Calculated properties

Formula & Space group & Case & expt. & Theory & Remark & Result \\
\hline
AlScN2 & No. 160 & at 1.5 GPa & - & GGA-PBEsol & - & a-axis lattice constant 3.240 Å; cell parameter along the c axis 16.16 Å; crystallographic density D_x 3.389 g/cm3; mean nearest-neighbour (NN) spacing 1.942 Å; mean distance d_avg of the 4 nearest atoms from the Sc site 2.052 Å \\
TlScAs2 & No. 156 & at 4 GPa & - & GGA-PBE & - & crystallographic density D_x 6.611 g/cm3; mean nearest-neighbour (NN) spacing 2.664 Å; mean distance d_avg of the 4 nearest atoms from the Tl site 2.709 Å \\
Mg2SnPBr3 & P4/mmm & - & - & PBE+D3 & - & DOS within ~0.2 eV of E_F 0.140 states/eV per atom \\
Mo2WSi6 & No. 21 & under biaxial strain of +3% in the (010) plane & - & PET-OMat-S (machine-learned potential) & - & E_strained − E_unstrained 31.83 meV per atom; average of the two in-plane principal stresses (tension taken as positive) 12.00 GPa \\
Ti3Zr2N5 & No. 166 & under biaxial strain of +1.5% in the (0001) plane & - & GGA-PBEsol & - & ε_⊥ (normal to the (0001) plane) -1.193 % \\
Cs2LiInCl6 & Fm-3m & - & - & GW (G₀W₀@PBE) & - & calculated direct gap E_g,dir 5.110 eV \\
Sc2YN3 & I4/mmm & - & - & PET-MAD-S 1.6 (machine-learned potential) & - & arithmetic mean of the Voigt and Reuss shear moduli 142.8 GPa; modulus of elasticity (Hill average) 333.2 GPa; elastic stiffness constant C11 355.7 GPa; elastic stiffness constant C12 73.02 GPa; elastic stiffness constant C13 71.79 GPa; elastic stiffness constant C33 356.6 GPa \\
alpha-quartz germanium dioxide & - & - & band gap 6.6 eV (hexagonal, quartz type) & HSE06@PBE & - & calculated direct gap E_g,dir 5.354 eV \\
lead iodide & - & two-dimensional crystal, isotropic in-plane strain of +2% & - & PBE0@PBE & - & calculated direct gap E_g,dir 4.267 eV \\
PtCo2Ni & P3m1 & -2.4% uniaxial strain along [1-100], other dimensions held & - & EAM (force field) & - & E_strained − E_unstrained 5.842 meV per atom; uniaxial stress (tension positive) -6.734 GPa \\
CSi5 & No. 157 & - & - & GGA-PBE & - & crystallographic density D_x 2.539 g/cm3; mean nearest-neighbour (NN) spacing 2.106 Å; a-axis lattice constant 6.196 Å; cell parameter along the c axis 5.996 Å; mean distance d_avg of the 4 nearest atoms from the C site 2.003 Å \\
orthorhombic tridymite (silica) & No. 20 & under biaxial strain of +2% in the (001) plane & - & GGA-PBE & - & first-shell Si bond distance (max.) 1.626 Å; ε_⊥ (normal to the (001) plane) 0.071 % \\
Cd8Se5Te3 & No. 156 & under biaxial strain of -1% in the (0001) plane & - & GGA-PBEsol & - & volume 30 A^3/atom \\
sulfur & No. 12 & - & - & GGA-PBE & doubtful & a-axis lattice constant 7.076 Å; cell parameter along the c axis 4.801 Å; mean distance d_avg of the 6 nearest atoms from the S site 2.790 Å \\
PbSi3C2Ge2 & Amm2 & - & - & SCAN & - & DOS within ~0.2 eV of E_F 0.226 states/eV per atom \\
Al & Fm-3m & - & volume 16.60 Å³/atom (diffraction) & LDA & - & volume 16 A^3/atom \\
In2PdNi & No. 12 & - & - & PET-OMat-S (machine-learned potential) & - & arithmetic mean of the Voigt and Reuss shear moduli 42.65 GPa; modulus of elasticity (Hill average) 112.3 GPa; isotropic Poisson ratio (VRH) 0.317; longitudinal wave velocity of the polycrystalline aggregate 4.335 km s⁻¹; S-wave velocity of the polycrystalline material 2.244 km s⁻¹; elastic-constant Debye temperature T_D 278.6 K \\
Sn2Zr2SSe7 & No. 8 & - & - & optB88-vdW & - & calculated band gap E_g 0.0 eV \\
ScBN2 & No. 123 & - & - & LDA & - & volume 9 A^3/atom \\
Al3In3N5P & No. 156 & (0001) biaxial strain, ε_∥ = +1.5%, ε_⊥ = 0 & - & GGA-PBEsol & - & E_strained − E_unstrained 5.786 meV per atom; average of the two in-plane principal stresses (tension taken as positive) 4.340 GPa \\
MoTiN2 & No. 164 & - & - & revPBE & - & volume 10 A^3/atom \\
lithium aluminum hydride & No. 88 & +2% [001] uniaxial strain & - & LAK & - & directionally averaged hole effective mass (harmonic mean) 2.981 m₀; E_strained − E_unstrained 0.131 meV per atom; uniaxial stress (tension positive) 0.388 GPa \\
Ti7ZrN4 & No. 38 & uniaxial strain ∥ [001]: -3%, transverse dimensions constant & - & GGA-PBE & - & mean nearest-neighbour (NN) spacing 2.053 Å; smallest first-neighbour distance of titanium 1.987 Å; first-shell Ti bond distance (max.) 2.113 Å \\
VSn3S8 & P2/m & - & - & PBE+D3(BJ) & - & a-axis lattice constant 6.302 Å; lattice constant b 3.567 Å; cell parameter along the c axis 11.25 Å; crystallographic density D_x 4.358 g/cm3; mean nearest-neighbour (NN) spacing 2.490 Å; conventional unit cell angle β 90.20 deg \\